First-principles data

r2SCAN predicts that 2H-BaNiO3 [P63/mmc] has a V/N of 13.2 Å³/atom. Experimentally, BaNiO3 (P63/mmc) has a volume of 13.20 Å³/atom (diffraction). HSE12s predicts that vanadium(IV) oxide [#186] has a largest local spin magnetic moment μ_spin of 0.893 μ_B. RPA@r2SCAN gives B7NAs6 [R3] a ΔHf of -0.11 eV/atom. r2SCAN predicts that HfThF8 [I-4m2] has a directional harmonic mean hole mass ⟨1/mh*⟩⁻¹ of 2.865 m_0. HSE06 predicts that SnPbGe₄ [#44] (shear strain of +4.5% between the [010] and [100] directions) has a density of states within about 0.2 eV of the Fermi energy of 0.099 states/eV per atom, a strain energy Es of 4.177 meV/atom and a shear stress of 1.075 GPa. r2SCAN gives YScIn₂N₄ [#139] (16 GPa) (remark: without LO-TO splitting) a top zone-centre optical mode of 557 cm-1. evGW0@r2SCAN predicts that dicalcium stannate [#55] has a calculated electronic band gap of 4.96 eV. Experimentally, it has a band gap of 5.05 eV. PET-OMat-S+D3(BJ) (machine-learned potential) gives ScCuSSe [P3m1] a ΔHf of -1.23 eV/atom. PBEsol gives HfVAl₂ [#123] a Debye temperature derived from elastic moduli of 414.8 K. PBEsol predicts that Y₂Sc₄In₂PN [#139] has a polycrystalline transverse sound velocity of 3.427 km/s and a Debye temperature derived from elastic moduli of 406.9 K. SevenNet-l3i5 (machine-learned potential) gives TiTaNi [Fmmm] an isotropic shear modulus μ (Hill approximation) of 39.83 GPa, an aggregate Young's modulus Y (VRH) of 111.3 GPa, a νH of 0.398, a vL (polycrystal) of 4.728 km/s, a polycrystalline transverse sound velocity of 1.950 km/s and a Debye temperature derived from elastic moduli of 265.3 K. PBEsol gives AgAlSTe [Cc] a ΔHf of -0.50 eV/atom.